Calculated properties

r2SCAN run on SbAs3Ag4Se8 (R-3m, no. 166) finished: density = 6.635 g/cc, average nearest-neighbor distance = 2.778 angstrom, unit-cell edge length a = 7.899 angstrom, unit cell dimension c = 19.59 angstrom, average nearest-neighbor distance around Sb (CN = 6) = 2.836 angstrom, average nearest-neighbor distance around As (CN = 6) = 2.751 angstrom
r2SCAN run on B4Si4Ge4As3P (P2, no. 3) finished: density = 4.348 g/cc, average nearest-neighbor distance = 2.135 angstrom, unit-cell edge length a = 5.136 angstrom, cell parameter along the b axis = 10.16 angstrom, unit cell dimension c = 5.136 angstrom, cell angle beta (conventional cell) = 90.05 degrees
r2SCAN run on Nb4Pd8TlInGa2 (Fmmm, no. 69) finished: density = 10.77 g/cc, average nearest-neighbor distance = 2.758 angstrom, unit-cell edge length a = 5.825 angstrom, cell parameter along the b axis = 11.72 angstrom, unit cell dimension c = 15.19 angstrom, average nearest-neighbor distance around In (CN = 12) = 2.833 angstrom
HSE06 run on Cd4OSe2S (Pc, no. 7) finished: density = 5.564 g/cc, average nearest-neighbor distance = 2.369 angstrom, unit-cell edge length a = 6.675 angstrom, cell parameter along the b axis = 7.126 angstrom, unit cell dimension c = 10.59 angstrom, cell angle beta (conventional cell) = 129.0 degrees
r2SCAN run on Sr2PtAuAl12 (I4/mmm, no. 139) finished: density = 4.580 g/cc, average nearest-neighbor distance = 2.668 angstrom, unit-cell edge length a = 6.137 angstrom, unit cell dimension c = 17.16 angstrom, average nearest-neighbor distance around Pt (CN = 8) = 2.560 angstrom, average nearest-neighbor distance around Au (CN = 8) = 2.634 angstrom
PBEsol run on Mn2Co5RhAl8 (I4/mmm, no. 139) finished: density = 6.351 g/cc, average nearest-neighbor distance = 2.466 angstrom, unit-cell edge length a = 4.021 angstrom, unit cell dimension c = 23.40 angstrom, average nearest-neighbor distance around Co (CN = 8) = 2.460 angstrom, average nearest-neighbor distance around Rh (CN = 8) = 2.503 angstrom
r2SCAN run on LaCN2Cl (P2_1/m, no. 11) finished: density = 4.444 g/cc, average nearest-neighbor distance = 1.854 angstrom, unit-cell edge length a = 5.340 angstrom, cell parameter along the b axis = 4.027 angstrom, unit cell dimension c = 7.578 angstrom, cell angle beta (conventional cell) = 100.5 degrees; vs lab value: a = 5.33, b = 4.03, c = 7.545 Å (single crystal, 293 K, single-crystal X-ray diffraction, on the paper's own axes)
r2SCAN+D3(BJ) run on NbSn2Se6 (C2/m, no. 12) finished: density = 5.844 g/cc, average nearest-neighbor distance = 2.638 angstrom, unit-cell edge length a = 13.97 angstrom, cell parameter along the b axis = 3.699 angstrom, unit cell dimension c = 9.090 angstrom, cell angle beta (conventional cell) = 103.4 degrees
r2SCAN run on Zn2CdInGa2 (P4mm, no. 99) finished: density = 7.211 g/cc, average nearest-neighbor distance = 2.685 angstrom, average nearest-neighbor distance around In (CN = 5) = 2.927 angstrom, average nearest-neighbor distance around Cd (CN = 5) = 2.927 angstrom
r2SCAN run on Rh3Co2Al5 (P2/m) finished: density = 7.482 g/cc, average nearest-neighbor distance = 2.496 angstrom, unit-cell edge length a = 6.521 angstrom, cell parameter along the b axis = 2.929 angstrom, unit cell dimension c = 6.525 angstrom, cell angle beta (conventional cell) = 90.01 degrees
HSE06 run on Zr4Rh4SbAs3 (P-43m, no. 215) finished: density = 8.208 g/cc, average nearest-neighbor distance = 2.632 angstrom, unit-cell edge length a = 6.102 angstrom, average nearest-neighbor distance around Sb (CN = 4) = 2.675 angstrom, average nearest-neighbor distance around As (CN = 4) = 2.632 angstrom
r2SCAN+D3(BJ) run on GeS (Cmcm) finished: density = 3.626 g/cc, average nearest-neighbor distance = 2.237 angstrom, average nearest-neighbor distance around Ge (CN = 4) = 2.356 angstrom; vs lab value: GeS (amorphous): density = 3.31 g/cm³ (red-brown form, specific gravity)